DFT results

- akimotoite (MgSiO3) [R-3]: vdW-DF-cx E_form -2.86 eV/atom [experiment: formation enthalpy -1486.6 kJ/mol (ilmenite, 298.15 K)]
- wurtz-stannite Cu₂CdSiS₄, on the r2SCAN structure: HISS calculated band gap 2.90 eV [experiment: band gap 2.45 eV (wurtz-stannite, 300 K, indirect)]
- tetragonal Fe₂B: HSE06+D3 E_form -0.20 eV/atom [experiment: formation enthalpy -17 kcal/mol (298 K)]
- TmPO4 [I41/amd]: HSE06+D3 (remark: 4f levels left out) calculated E_g (direct) 8.30 eV
- Bi₂MnTe₄ [R3̄m]: optB88-vdW unit-cell parameter a 4.349 Å, lattice parameter c 41.450 Å [experiment: a = 4.328, c = 40.912 Å (single crystal, single-crystal X-ray diffraction)]
- YbIn3 [Pm-3m]: vdW-DF2 sound velocity, longitudinal 2.39 km/s, shear-wave speed 1.28 km/s, Debye temp. 138 K
- LiBO₂ [P2₁/c]: r2SCAN cohesive energy 5.88 eV/atom
- B2 LaMg [Pm-3m]: PBE E_form -0.12 eV/atom [experiment: formation enthalpy -17.991 kJ/mol, or -0.093232 eV/atom (298 K)]
- L12 ScAl₃ [Pm3̄m]: HSE06+D3 single-crystal elastic constant C33 220 GPa, single-crystal elastic constant C44 93.6 GPa, single-crystal elastic constant C66 93.6 GPa
- HgIn2Se4 [I-4], on the r2SCAN+rVV10 structure: PBE0 calculated E_g (direct) 2.04 eV [experiment: band gap 1.45 eV]
- Sr(NO₃)₂ [Pa3̄]: r2SCANh orientation-averaged shear modulus G 13.7 GPa, tensile modulus (isotropic) 36.6 GPa, isotropic transverse contraction ratio 0.335, single-crystal elastic constant C11 48.1 GPa, single-crystal elastic constant C12 31.4 GPa, single-crystal elastic constant C13 31.4 GPa [experiment: shear modulus 11.5 GPa (293 K, Hill average of single-crystal elastic constants), Young's modulus 36 GPa (298 K, Hill average of single-crystal elastic constants), Poisson's ratio 0.302 (298 K, Hill average of single-crystal elastic constants), C11 42.81 GPa (298 K), C12 29.21 GPa (293 K, ultrasonic)]
- rhombohedral BiI3 [R-3]: HSE06 calculated E_g (direct) 3.29 eV [experiment: smallest direct gap 1.96 eV (single crystal, spectroscopic ellipsometry)]
- rock-salt AgBr [Fm-3m]: r2SCAN+D3 clamped-ion dielectric permittivity ε(∞) 5.31 [experiment: electronic permittivity 4.62 (NaCl type)]
- corundum-type V₂O₃ [R3̄c]: RPBE orientation-averaged shear modulus G 92.2 GPa, tensile modulus (isotropic) 238 GPa, isotropic transverse contraction ratio 0.292, single-crystal elastic constant C11 283 GPa, single-crystal elastic constant C12 122 GPa, single-crystal elastic constant C13 149 GPa [experiment: shear modulus 80.18 GPa (α-Al2O3 type (trigonal), single crystal, 273 K, Hill average, ultrasonic pulse), Poisson's ratio 0.294 (α-Al2O3 type (trigonal), single crystal, 298 K, Hill average, ultrasonic pulse), C11 216 GPa (trigonal, single crystal, 293 K, ultrasonic), C12 71.5 GPa (high-temperature metallic phase, 298 K), C13 148 GPa (trigonal, single crystal, 293 K, ultrasonic)]
- alpha-K₂Hg₃Sn₂S₈: r2SCANh mean atomic volume 28.2 Å³/atom [experiment: volume 27.20 Å³/atom (293 K, diffraction)]
- Li₂GeO₃ [Cmc2₁]: r2SCAN+D4 orientation-averaged shear modulus G 45.2 GPa, tensile modulus (isotropic) 114 GPa, isotropic transverse contraction ratio 0.256, single-crystal elastic constant C11 137 GPa, single-crystal elastic constant C12 48.7 GPa, single-crystal elastic constant C13 50.6 GPa
- Pd [Fm-3m]: vdW-DF-cx mean atomic volume 14.7 Å³/atom [experiment: volume 14.75 Å³/atom (diffraction)]
- scheelite-type PbWO₄ [I4₁/a]: r2SCAN+D3 (remark: D3 may have made this false) static relative permittivity 21.6 [experiment: static permittivity 21.4 (ceramic, microwave frequency)]
- rhombohedral LaAlO₃ [R3̄c]: PBE+D3 single-crystal elastic constant C33 376 GPa, single-crystal elastic constant C44 113 GPa, single-crystal elastic constant C66 90.7 GPa [experiment: C33 411 GPa (Brillouin scattering and ultrasound), C44 121 GPa (Brillouin scattering and ultrasound), C66 93 GPa (Brillouin scattering and ultrasound)]
- hercynite (FeAl₂O₄): revPBE unit-cell parameter a 8.262 Å [experiment: a = 8.15 Å (hercynite, spinel, 298 K, X-ray diffraction)]
- L12 ZrRh₃: optB88-vdW single-crystal elastic constant C33 322 GPa, single-crystal elastic constant C44 140 GPa, single-crystal elastic constant C66 140 GPa
- Cu2MnAl Heusler alloy [Fm-3m]: PET-OMATPES (a learned potential that was trained on r2SCAN), at its own relaxed structure and not DFT's mean atomic volume 12.9 Å³/atom [experiment: volume 13.17 Å³/atom (diffraction)]
- magnetite (Fe₃O₄): B3LYP unit-cell parameter a 8.477 Å [experiment: a = 8.397 Å (magnetite, stoichiometric composition)]
- NaInSe₂ [R3̄m]: r2SCANh unit-cell parameter a 3.989 Å, lattice parameter c 20.852 Å [experiment: a = 3.972, c = 20.89 Å (powder, X-ray diffraction)]